Ag2ZnGeSe4 (I-4) by DFT (r2SCAN) => E_f -0.4 eV atom⁻¹
rhombohedral Rb3Mo2N5 (R-3c, #167), spin-paired calculation by hybrid DFT (HSE06) => E_f -0.4 eV atom⁻¹
triclinic Li2MgSc4Ge2Si6O24 (P-1, #2) by PBE0 => E_f -2.9 eV atom⁻¹
orthorhombic CdSbAs (I2_12_12_1, #24) by DFT (r2SCAN) => E_f -0.1 eV atom⁻¹
monoclinic aluminum orthoniobate by DFT (r2SCAN) => E_f -3.1 eV atom⁻¹
cubic LiCa2Pd6 (Fm-3m, #225) by DFT (r2SCAN) => E_f -0.5 eV atom⁻¹
hexagonal NaNb2CS2 (P6_3/mmc, #194) by DFT (PBEsol) => E_f -1.1 eV atom⁻¹
Zr8Al4C11 (P63/mmc) by DFT (r2SCAN) => E_f -0.7 eV atom⁻¹
tetragonal AlSnNbO6 (P4_2nm, #102) by SCAN => E_f -2.6 eV atom⁻¹
rhombohedral barium metatitanate by r²SCAN+rVV10 => E_f -3.5 eV atom⁻¹; vs observed: BaTiO3 (P4mm): formation enthalpy = -1660 kJ/mol (298 K, Barin's thermochemical tables)
cubic DyGa2Sn14 (F-43m, #216) by DFT (r2SCAN) => E_f -0.1 eV atom⁻¹
monoclinic Ag2HgO2 (P2_1/c, #14) by r²SCAN+rVV10 => E_f -0.2 eV atom⁻¹
tetragonal tantalum disilicide (I4/mmm, #139) by DFT (r2SCAN) => E_f -0.4 eV atom⁻¹; vs observed: TaSi2 (hexagonal, P6222): formation enthalpy = -28.5 kcal/mol (298 K)
orthorhombic K3Cu3SeS2 (Cmcm, #63) by r²SCAN+rVV10 => E_f -0.8 eV atom⁻¹
hexagonal disilicon trioxide (P-62c, #190) by DFT (r2SCAN) => E_f -2.6 eV atom⁻¹
hexagonal V3ZnC2 (P6_3/mmc, #194) by DFT (r2SCAN) => E_f -0.5 eV atom⁻¹
rhombohedral CdInPS (R3m, #160) by DFT (r2SCAN) => E_f -0.6 eV atom⁻¹
tetragonal Ti4NbN5 (I4/m, #87) by DFT (r2SCAN) => E_f -1.8 eV atom⁻¹
rhombohedral ordered In0.5Al0.5S (R3m, #160) by HSE06+D3 => E_f -0.8 eV atom⁻¹
β-InSe (P63/mmc) by HSE06+D3 => E_f -0.6 eV atom⁻¹; vs observed: InSe (R3m): formation enthalpy = -118 kJ/mol, or -0.611 eV per atom (at 298 K)
Mn2Co4GeSi (P4/mmm) by DFT (r2SCAN) => E_f -0.4 eV atom⁻¹
orthorhombic ordered LuI2.5Cl0.5 (F222, #22) by DFT (r2SCAN) => E_f -1.7 eV atom⁻¹
ZnSn3O6 (Ia-3) by DFT (r2SCAN) => E_f -1.4 eV atom⁻¹
Zn2GeON2 (I-4m2) by DFT (r2SCAN) => E_f -0.7 eV atom⁻¹
triclinic Sn8Te3S12Cl8 (P1, #1), spin-paired calculation by r²SCAN+rVV10 => E_f -0.7 eV atom⁻¹
monoclinic ordered Cs2Te1.5S1.5 (P2_1/m, #11) by r²SCAN+rVV10 => E_f -1.0 eV atom⁻¹
NaLiSb2 (P21/c) by r²SCAN+rVV10 => E_f -0.4 eV atom⁻¹
tetragonal ZnGa2SiSb4 (I-42m, #121) by HSE06+D3 => E_f -0.1 eV atom⁻¹
Li6BeO4 (P42/nmc) by DFT (r2SCAN) => E_f -2.1 eV atom⁻¹
trigonal AgRh2Ir3As4Te8 (P-3, #147) by r²SCAN+rVV10 => E_f -0.3 eV atom⁻¹
orthorhombic stannous sulfide (Pnma, #62) by HSE06+D3 => E_f -0.5 eV atom⁻¹; vs observed: formation enthalpy = -100.4 kJ/mol (298 K, marked uncertain)
TbCuGeH2 (P63/mmc) by DFT (r2SCAN) => E_f -0.5 eV atom⁻¹